Computed values

With PBE+D3(BJ), we obtain for SnGe$_{2}$SiO$_{8}$ (#5) an electron effective mass of 0.54 m_e. With PET-MAD-S 1.6 (machine-learned potential), we obtain for MoW5 (Cmmm) (at 3 GPa) a cell volume per atom of 15.7 A^3/atom. Calculations on La$_{2}$TaNbO$_{8}$ (#5) with MACE-MPA-0 (machine-learned potential) yield a bulk modulus of 112 GPa. Calculations on Hf$_{3}$ZrO$_{8}$ (#111) (-1.2% equibiaxial strain in (001)) with DFT (PBEsol) yield a wavenumber of the lowest-lying optical phonon at the Brillouin zone centre (negative if imaginary) of 87.88 1/cm. With DFT-LDA, we obtain for Mg$_{2}$Cd$_{3}$Hg$_{3}$O$_{8}$ (#6) (remark: doubtful: it includes the strain energy of another functional's geometry) a formation energy per atom of -1.33 eV/atom. With MACE-MPA-0 (machine-learned potential), we obtain for SnBi$_{5}$ (#189) a cell volume per atom of 31.2 A^3/atom. With DFT (r2SCAN), we obtain for a two-dimensional crystal of CdAs$_{2}$SnS$_{6}$ a calculated VBM–CBM gap of 1.35 eV. Calculations on SrFe$_{2}$TiO$_{6}$ (#155) with PET-OMat-S (machine-learned potential) (remark: not the ground state) yield a cell volume per atom of 11.8 A^3/atom. With Tersoff (force field), we obtain for zinc-blende GaN (#216) (-2.4% equibiaxial strain in (110)) (remark: without LO-TO splitting) a highest Γ-point phonon frequency of 826 1/cm. As measured, unstrained GaN (F-43m) has a highest zone-centre phonon of 552 cm⁻¹. With DFT-LDA, we obtain for C₂MnO₆ (P2₁/c) (spins ferromagnetic) (remark: doubtful: it includes the strain energy of another functional's geometry) a formation energy per atom of -1.55 eV/atom. With MS2, we obtain for Cr$_{3}$Si (#225) (+1% equibiaxial strain in (110)) (remark: doubtful) a magnetic moment of 0.50 μB/atom. With DFT-LDA, we obtain for HfNi$_{2}$ (#227) (constrained to the HfZn$_{2}$ lattice) a calculated VBM–CBM gap of 0.00 eV.